Computed values

Q: What does GW (G₀W₀@PBE) give for TiSi3O8 in P2/m, no. 10 (+1.5% equibiaxial strain in (001))?
A: The computed band gap is 3.33 eV.

Task: estimate the HSE06 hybrid DFT result for MnAu8Cu2 in C2/m, no. 12 (remark: doubtful: it includes the strain energy of another functional's geometry).
Answer: formation energy from the elements -0.13 eV atom⁻¹

Q: What does optPBE-vdW give for CuAlF6 in P-3 (remark: doubtful)?
A: The average electron effective mass is 6.89 m₀.

Q: What does DFT (PBEsol) give for CoRu2Ni in P4/mmm, no. 123?
A: The formation energy from the elements is 0.16 eV atom⁻¹.

Task: estimate the HSE06+D3(BJ) result for Zr2SSe3 in P-1, no. 2.
Answer: computed lowest direct band-gap energy E_dir 1.073 eV

Task: estimate the r2SCAN meta-GGA result for TiMo3N4 in P2/m, no. 10 ((001) in-plane biaxial strain of +4.5%, no out-of-plane cell relaxation).
Answer: computed band gap 0.00 eV

Task: estimate the PET-OMat-S (machine-learned potential) result for NiAgCu6 in Pmm2.
Answer: B0 140 GPa

Task: estimate the HSE06 hybrid DFT result for Ga3Al5PAs7 in Pm, no. 6.
Answer: computed lowest direct band-gap energy E_dir 1.949 eV

Task: estimate the LDA+SOC result for BaFePtP2 in F222.
Answer: electronic DOS in a window of about ±0.4 eV centered on the Fermi energy 0.696 states/eV per atom, largest on-site spin moment 1.065 μ_B and largest magnitude of the atomic orbital moment μL 0.064 μ_B

Experiment gives unstrained Nb2O5 (amorphous) a band gap of 3.4 eV.
Q: What does B3LYP give for R-Nb2O5 (under uniaxial strain of +2.4% in the [001] direction)?
A: The computed band gap is 4.33 eV.

Q: What does DFT (PBEsol) give for Sc7Ge2Te2 in Imm2, no. 44 (under uniaxial strain of +1.5% in the [001] direction)?
A: The electronic DOS in a window of about ±0.4 eV centered on the Fermi energy is 1.010 states/eV per atom, the E_strained − E_unstrained is 1.025 meV atom⁻¹ and the uniaxial tensile stress (negative in compression) is 1.250 GPa.

Task: estimate the BLYP result for Pt6CuSb in P4/mmm, no. 123 (ordered, space group P4/mmm, 33% unlike pairs) (remark: doubtful: it includes the strain energy of another functional's geometry).
Answer: total-energy difference E − E(ordered Fm-3m) -10.30 meV atom⁻¹

Q: What does LAK give for Mg5Zr3 in I4/mmm, no. 139?
A: The electronic DOS in a window of about ±0.2 eV centered on the Fermi energy is 0.929 states/eV per atom.

Q: What does r2SCAN+rVV10 give for PbZnTe2 in Amm2, no. 38 (at the lattice parameters of PbCdTe2)?
A: The mean nearest-neighbour (NN) spacing is 2.838 Å and the Zn-site bond length averaged over the 5 nearest neighbours is 3.061 Å.

Q: What does r2SCAN meta-GGA give for A15 Nb3Ir (uniaxial [111] strain of +1%, laterally clamped)?
A: The electronic DOS in a window of about ±0.2 eV centered on the Fermi energy is 0.599 states/eV per atom, the E_strained − E_unstrained is 1.495 meV atom⁻¹ and the uniaxial tensile stress (negative in compression) is 3.389 GPa.

Q: What does r2SCAN+rVV10 give for C12Cl8N4S2 in C2/m, no. 12 (pressurized to 3 GPa)?
A: The cell volume per atom is 14.4 Å³ per atom.

Q: What does EAM (force field) give for NiCu in Pm-3m, no. 221 (remark: doubtful: the cell is unstable against strain in DFT)?
A: The single-crystal elastic constant C11 is 90.05 GPa, the single-crystal elastic constant C12 is 122.2 GPa and the single-crystal elastic constant C44 is 84.50 GPa.

Experimentally, LaVO4 (P21/c) has a volume of 13.90 Å³/atom (293 K, diffraction).
Q: What does revPBE0 give for LaVO4 in I41/a, no. 88?
A: The cell volume per atom is 13.6 Å³ per atom.

Task: estimate the rev-vdW-DF2 result for MoReS3Se in P3m1, no. 156 (pressurized to 6 GPa).
Answer: cell parameter a 3.149 Å, c-axis lattice parameter 11.70 Å, crystal density 7.556 g/cc, mean nearest-neighbour (NN) spacing 2.412 Å, shortest Se nearest-neighbour distance 2.515 Å and maximum distance from Se to its first-shell neighbors 2.515 Å

Q: What does DFT (PBEsol) give for γ-MnS (pressurized to 1.5 GPa) (remark: not the ground state)?
A: The net magnetization is 2.40 μB per atom.

Q: What does AK13 give for Zn2Sb2O7 in C2/m, no. 12 (under uniaxial strain of -1.2% in the [001] direction)?
A: The harmonic mean of the directional hole effective masses is 3.089 m₀.

Q: What does r2SCANh give for ZnIn3AsTe4 in P1?
A: The computed band gap is 1.49 eV.

Q: What does HISS give for KRb3Li4Te4 in I4mm (-1% biaxial strain in the (001) plane)?
A: The computed lowest direct band-gap energy E_dir is 3.473 eV.

Task: estimate the HSE06 hybrid DFT result for hexagonal ZrO in P-62m, no. 189 (pressurized to 10 GPa).
Answer: computed band gap 0.00 eV